Computed values

Sc2Se2Te in Immm
functional: DFT-LDA
remark: doubtful: the gap is so narrow that the bands may be inverted
direction-averaged hole mass mh (harmonic mean): 0.199 m_0

rhombohedral barium metatitanate, pressure: 16 GPa
functional: DFT (PBEsol)
compression modulus: 249 GPa
observed: BaTiO3 (rhombohedral perovskite, R3m): bulk modulus 124 GPa (175 K, high-pressure neutron powder diffraction)

L12 MnNi3 in Pm-3m, No. 221, [001] axis strained uniaxially by -1%
functional: r2SCAN+rVV10
volume per atom: 11.0 A^3/atom
observed: unstrained MnNi3 (Pm-3m): volume 11.60 Å³/atom (diffraction)

TaPO5 in P4/nmm, No. 129
functional: HSE06 hybrid DFT
computed bandgap energy: 5.55 eV

Al4B2N4AsP in Cm, No. 8
functional: HSEsol
computed lowest direct bandgap: 1.825 eV

Li2AuH5 in I4mm, No. 107
functional: HSE06 hybrid DFT
computed lowest direct bandgap: 3.083 eV

LaGa6Si in P4/mmm
functional: DFT (PBEsol)
heat of formation: -0.28 eV atom⁻¹

Ga4PAsSb2 in R3m, at 4.5 GPa
functional: r2SCAN meta-GGA
volume per atom: 23.6 A^3/atom

Ti2PtCuAl2 in P-6m2, No. 187
functional: DFT (PBEsol)
softest optical mode frequency at q = 0 (negative if unstable): 81.18 cm⁻¹

Nb3VSi2C2 in P3m1, No. 156, constrained to the Nb3VGa2C2 lattice
functional: r2SCAN meta-GGA
DOS near EF (about ±0.2 eV): 0.560 states/eV per atom

V2W in I4/mmm, No. 139, constrained to the Nb2W lattice
functional: HISS
DOS near EF (about ±0.2 eV): 1.226 states/eV per atom
average vF: 3.754 10⁵ m/s

Sc4BiSb3Se4 in I4mm, No. 107
functional: optB88-vdW
DOS near EF (about ±0.4 eV): 0.484 states/eV per atom

dihafnium sulfide in P63/mmc, No. 194, -0.75% biaxial strain parallel to (0001)
functional: MACE-MPA-0 (machine-learned potential)
remark: without LO-TO splitting
highest Γ-point phonon frequency: 277 cm⁻¹

VCuPd2 in P4/mmm, No. 123
functional: SevenNet-0 (machine-learned potential)
volume per atom: 14.0 A^3/atom

ordered LiGa0.5Al0.5O2 in I-4, No. 82
functional: HSE06 hybrid DFT
computed bandgap energy: 6.02 eV

FeNi2Ge in Fm-3m, No. 225
functional: MACE-MPA-0 (machine-learned potential)
elastic stiffness coefficient c11: 145.2 GPa
elastic stiffness coefficient c12: 177.5 GPa
elastic stiffness coefficient c44: 84.77 GPa

hcp copper
functional: r2SCAN meta-GGA
remark: doubtful: two programs disagree under PBEsol
compression modulus: 161 GPa
observed: Cu (fcc, Fm-3m): bulk modulus 138 GPa

CdLaCuGa2 in I-4m2
functional: MACE-MPA-0 (machine-learned potential)
volume per atom: 21.1 A^3/atom

MgIrGa in I4mm, -1% biaxial strain in the (001) plane
functional: HSE06 hybrid DFT
DOS near EF (about ±0.2 eV): 0.192 states/eV per atom
average vF: 3.082 10⁵ m/s
strain energy: 2.315 meV per atom
average in-plane normal stress (+ tensile, − compressive): -2.522 GPa

Cs2K2BeBi2 in R-3m, No. 166
functional: PET-MAD-S 1.6 (machine-learned potential)
elastic stiffness coefficient c44: 1.91 GPa
VRH Poisson's ratio: 0.362

Co2PtNi in I4/mmm, No. 139, -1% biaxial strain parallel to (100)
functional: AM05
DOS near EF (about ±0.2 eV): 1.165 states/eV per atom
average vF: 2.919 10⁵ m/s
spin polarisation near the Fermi level: -70.61 %
largest on-site spin moment: 1.765 μ_B

YAgSe2 in C2/m, +0.5% biaxial strain in the (010) plane
functional: DFT (PBEsol)
softest optical mode frequency at q = 0 (negative if unstable): 53.03 cm⁻¹
one-third of the trace of the high-frequency dielectric tensor: 8.616
mean long-wavelength refractive index: 2.935

HgZn3Se4 in R3m
functional: Stillinger-Weber (force field)
volume per atom: 24.0 A^3/atom

ordered In0.25Al0.75P in P3m1, No. 156, shear strain of +6.75% between the [0001] and [1-100] directions
functional: GFN1-xTB (tight binding)
strain energy: 8.210 meV per atom
shear stress: 1.709 GPa